{"compound": "rutile titania", "system": "+3% biaxial strain in the (100) plane", "method": "GW (G0W0 from LDA)", "calculated direct gap E_g,dir [eV]": 3.152, "observed": "unstrained TiO2 (rutile, P42/mnm): smallest direct gap = 3.2 eV"}
{"compound": "GeSi5", "space_group": "I-4m2", "system": "at 2 GPa", "method": "Tersoff (force field)", "lowest optical phonon frequency at Γ (imaginary shown as negative) [cm⁻¹]": 166.9}
{"compound": "2H-copper gallium oxide", "system": "+1% biaxial strain in the (11-20) plane", "method": "DFT-LDA", "atomic volume [Å³ per atom]": 11, "observed": "unstrained CuGaO2 (R-3m): volume = 11.32 Å³/atom (diffraction)"}
{"compound": "TiSSe", "space_group": "C2/m", "method": "PBE+D3(BJ)", "average Ti-site bond length (6 nearest neighbors) [Å]": 2.475}
{"compound": "cubic perovskite NbSrO3", "space_group": "Pm-3m", "system": "-0.5% biaxial strain in the (001) plane", "method": "DFT (PBE)", "atomic volume [Å³ per atom]": 13, "observed": "unstrained NbSrO3 (Pnma): volume = 13.07 Å³/atom (diffraction)"}
{"compound": "rhombohedral bismuth", "system": "at 4.5 GPa", "method": "SevenNet-l3i5 (machine-learned potential)", "lowest optical phonon frequency at Γ (imaginary shown as negative) [cm⁻¹]": 58.69}
{"compound": "HfZrSr2O6", "space_group": "I4/m", "system": "-1.5% biaxial strain in the (110) plane", "method": "DFT (PBEsol)", "atomic volume [Å³ per atom]": 13}
{"compound": "cobalt aluminide", "space_group": "P213", "system": "+1.2% shear strain between [110] and [001]", "method": "DFT (PBEsol)", "DOS within ~0.2 eV of E_F [states/eV per atom]": 0.773, "ΔE vs. the undeformed cell [meV atom⁻¹]": 0.459, "τ [GPa]": 1.022}
{"compound": "Bi4SeTe5", "space_group": "Cm", "method": "PET-MAD-S 1.6 (machine-learned potential)", "remark": "doubtful: it includes the strain energy of another functional's geometry", "heat of formation [eV per atom]": -0.2}
{"compound": "zinc blende aluminum nitride", "method": "PBE0+D4", "calculated band gap E_g [eV]": 5.3, "observed": "band gap = 5.4 eV (zincblende, indirect)"}
{"compound": "β-MgCl2", "space_group": "P-3m1", "system": "+0.5% biaxial strain in the (0001) plane", "method": "DFT-LDA", "calculated band gap E_g [eV]": 5.3, "observed": "unstrained MgCl2 (R-3m): band gap = 9.2 eV"}
{"compound": "willemite-II silicon nitride", "method": "HSEsol", "calculated direct gap E_g,dir [eV]": 5.604, "observed": "Si3N4 (c (cubic), Fd-3m): band gap = 4.8 eV"}
{"compound": "cesium hexafluoronickelate(IV)", "space_group": "Fm-3m", "method": "DFT (PBEsol)", "direction-averaged hole mass m_h (harmonic mean) [mₑ]": 3.863}
{"compound": "Cu3Au-type InPt3", "method": "r2SCAN meta-GGA", "C44 [GPa]": 88.84, "VRH Poisson's ratio": 0.355, "polycrystalline longitudinal sound velocity [km/s]": 4.177, "polycrystalline shear wave velocity [km/s]": 1.982, "Θ_D (elastic) [K]": 262.5, "observed": "Debye temperature = 272 K (Cu3Au type, calorimetric, extrapolated to 0 K)"}
{"compound": "Al2SeS", "system": "two-dimensional (2D) nanosheet", "method": "DFT (PBE)", "remark": "doubtful", "ionization potential [eV]": 6.3}
{"compound": "InGaTe3", "space_group": "P63/mmc", "method": "PET-OMat-S (machine-learned potential)", "C11 [GPa]": 47.69, "C12 [GPa]": 47.18, "C13 [GPa]": 24.64, "C33 [GPa]": 52.74, "C44 [GPa]": 5.38}